Task: estimate the LDA result for ordered Sc₀.₂₅Ga₀.₂₅Al₀.₅N (P3m1).
Answer: mean electron effective mass 0.84 electron masses

Task: estimate the PBE result for PbZrBa₂O₆ (P4/mmm).
Answer: density 7.091 g/cm³, mean distance to the nearest neighbour 2.296 Å, lattice constant a 4.285 Å, lattice constant c 8.532 Å and mean distance from the Zr site to its 6 nearest neighbours 2.121 Å

Task: estimate the PBE result for Sc2InAl2N5 (R-3m).
Answer: mean electron effective mass 0.42 electron masses

Task: estimate the SevenNet-0 (machine-learned potential) result for Te₂SO₉ (Cmmm) (under 4 GPa).
Answer: volume 13 Å³ per atom

Task: estimate the r2SCAN result for Cd₂EuSb₂ (P3̄m1) (under 6 GPa).
Answer: net magnetic moment 1.4 μB per atom
As measured, Cd2EuSb2 (trigonal, P-3m1) at ambient pressure has a saturation moment per atom of 1.4 μB (single crystal, in a saturating field, 2 K, isothermal magnetisation).

Task: estimate the PBEsol result for Al₂YScO₆ (P3̄m1) (+1.6% biaxial strain parallel to (112̄0)).
Answer: calculated band gap 3.8 eV

Q: What does PBEsol give for In₅YN₆ (P2/m) (cell parameters taken from YSc₅N₆)?
A: The mean electron effective mass is 0.13 electron masses.

Q: What does PBE give for HfSi₂O₆ (C2)?
A: The mean electron effective mass is 1.16 electron masses.